GaAl2BP4 in R3m, ε_biax = +2.4% in the (0001) plane by r2SCAN -> calculated energy gap 1.02 eV
PbCdSnS3 in P3m1 by B1WC -> calculated energy gap 0.93 eV
Y3GaSe2 in Immm, (001) biaxial strain, ε∥ = +2%, ε⊥ = 0 by optB88-vdW -> calculated energy gap 0.00 eV
YZnGa2Al4 in P4/mmm by HSE06 -> calculated energy gap 0.00 eV
LiMnCl6 in C2/m by r2SCAN+rVV10 -> calculated energy gap 0.58 eV
β-platinic oxide in Pnnm, ε_[001] = -3%, uniaxial by HSE06 -> calculated energy gap 1.95 eV; vs observed: PtO2 (P-3m1): band gap = 1.8 eV (nanostructure, quoted from Jin et al.)
Zr5CN4 in P-6m2 by HSE06 -> calculated energy gap 0.00 eV
MgZr2Ta in Cmmm by HSE12s (remark: doubtful: it relaxed to a cell whose proportions differ from the given one's by over 8%) -> calculated energy gap 0.00 eV
Ta5Cr in C2/m by HSEsol -> calculated energy gap 0.00 eV
strontium monosilicide in Pnma by r2SCAN -> calculated energy gap 0.00 eV
La2O2S in Pnnm by OFR2 -> calculated energy gap 2.97 eV
RbTe in Pbam by HSE06 -> calculated energy gap 1.63 eV
rhenium triboride in R-3m by HSE06 -> calculated energy gap 0.00 eV
Heusler NbRu2Al, ε_biax = +1.5% in the (001) plane by PBEsol -> calculated energy gap 0.00 eV
VCu3 in Pm-3m, with the lattice vectors of VIr3 by LDA (VWN) -> calculated energy gap 0.00 eV
CaO3 in Aea2 by PBEsol -> calculated energy gap 2.37 eV
Ag2ScBO4 in I-4, +2.4% shear strain between [100] and [001] by HSE06 -> calculated energy gap 2.36 eV
In2GaAlAs4 in R3m by HSE06 -> calculated energy gap 0.79 eV
cubic perovskite CsCaCl3 in Pm-3m by B3PW91 -> calculated energy gap 7.05 eV
calcium monoselenide in P63/mmc by HSE06 -> calculated energy gap 3.24 eV; vs observed: CaSe (NaCl structure, Fm-3m): band gap = 3.85 eV (2 K, indirect, X-Gamma)
Al5P2AsSb2 in R3m, ε_biax = -3% in the (0001) plane by LDA+SOC -> calculated energy gap 0.00 eV
Ga2AlN3 in I-4m2, at 10 GPa by HSE06 -> calculated energy gap 4.12 eV; vs observed: Ga2AlN3 (alloy, P63mc): band gap = 4.09 eV (film, photoluminescence peak)
Sr6SnPbNF in F-43m, on the lattice of Ca6SnPbNF by B3LYP -> calculated energy gap 0.46 eV
GaAlN2 in R-3m, at 1.5 GPa by GLLB-SC -> calculated energy gap 4.36 eV